First-principles data

NaUO3 (space group Pm-3m) / r2SCANh / volume: 15.5 Å³/atom [measured: NaUO3 (Pnma): volume 14.11 Å³/atom (diffraction)]
CuAlO2 (space group R3m, #160) / rigid-ion Morse (force field) / elastic constant C44: 36.78 GPa / Poisson's ratio (Hill average): 0.396 / longitudinal speed of sound in a polycrystal: 6.993 km/s / transverse speed of sound in a polycrystal: 2.902 km/s / elastic Debye temperature: 464.0 K